First-principles data

NiRh4Si2 (space group R-3m) was studied in r²SCAN, where its maximum local magnetic moment equals 0.91 μB, its Js equals 0.18 T, its absolute DOS spin polarization at EF equals 12 % and its magnetic energy difference ΔE = E_other − EFM (lowest-energy other order) equals 26 meV per magnetic atom.
Heusler Co₂FeSi was studied in OFR2, where its maximum local magnetic moment equals 2.89 μB, its Js equals 1.53 T, its absolute DOS spin polarization at EF equals 43 % and its magnetic energy difference ΔE = E_other − EFM (lowest-energy other order) equals 114 meV per magnetic atom. In the lab, Co2FeSi (Fm-3m) shows an ordered moment of 2.6 μB (L2_1 full Heusler, for Fe, 300 K, XMCD at L2) and a saturation magnetisation of 1.546 T (bulk).
Within r²SCAN, SrMn₂As₂ (space group No. 139) is found to have a maximum local magnetic moment of 3.88 μB, a Js of 0.00 T and a magnetic energy difference ΔE = E_other − EFM (lowest-energy other order) of -445 meV per magnetic atom. As measured, SrMn2As2 (P-3m1) has an ordered moment of 3.6 μB (for Mn, give or take 0.2, at 5 K, by neutron diffraction, on a single crystal).
MgNi2O4 (space group I41/amd) was studied in r²SCAN, where its maximum local magnetic moment equals 0.85 μB, its Js equals 0.34 T, its absolute DOS spin polarization at EF equals 100 % and its magnetic energy difference ΔE = E_other − EFM (lowest-energy other order) equals 5 meV per magnetic atom.
Within r²SCAN, Ce₃Si₂ (space group No. 127) (remark: the magnetic order is undecided) is found to have a maximum local magnetic moment of 1.20 μB, a Js of 0.40 T, an absolute DOS spin polarization at EF of 34 % and a magnetic energy difference ΔE = E_other − EFM (lowest-energy other order) of 1 meV per magnetic atom.
Within r²SCAN, WFe₂ (space group No. 139) is found to have a maximum local magnetic moment of 2.41 μB, a Js of 1.25 T, an absolute DOS spin polarization at EF of 24 % and a magnetic energy difference ΔE = E_other − EFM (lowest-energy other order) of 64 meV per magnetic atom.
Within r²SCAN, C15 CaIr2 (space group Fd-3m) is found to have a maximum local magnetic moment of 0.24 μB, a Js of 0.10 T, an absolute DOS spin polarization at EF of 2 % and a magnetic energy difference ΔE = E_other − EFM (lowest-energy other order) of 5 meV per magnetic atom.
Ti₂Cu₃ (space group No. 139) was studied in r²SCAN (remark: the magnetic order is undecided), where its maximum local magnetic moment equals 0.48 μB, its Js equals 0.00 T, its absolute DOS spin polarization at EF equals 0.00 % and its magnetic energy difference ΔE = E_other − EFM (lowest-energy other order) equals -3 meV per magnetic atom.
Y₄FeGe₈ (space group No. 25) was studied in r²SCAN, where its maximum local magnetic moment equals 2.13 μB, its Js equals 0.00 T, its absolute DOS spin polarization at EF equals 0.00 % and its magnetic energy difference ΔE = E_other − EFM (lowest-energy other order) equals -64 meV per magnetic atom.
MnVO₄ (space group No. 74) was studied in r²SCAN+U, where its maximum local magnetic moment equals 3.28 μB, its Js equals 0.00 T and its magnetic energy difference ΔE = E_other − EFM (lowest-energy other order) equals -36 meV per magnetic atom.
Within HSE, V4O7 (space group P-1) is found to have a maximum local magnetic moment of 1.48 μB, a Js of 0.00 T and a magnetic energy difference ΔE = E_other − EFM (lowest-energy other order) of -3 meV per magnetic atom.
cobaltic fluoride (space group No. 167) was studied in HSE, where its maximum local magnetic moment equals 3.17 μB, its Js equals 0.00 T and its magnetic energy difference ΔE = E_other − EFM (lowest-energy other order) equals -138 meV per magnetic atom. Experiment gives it an ordered moment of 4.4 μB (rhombohedral VF3 type, for Co, neutron diffraction).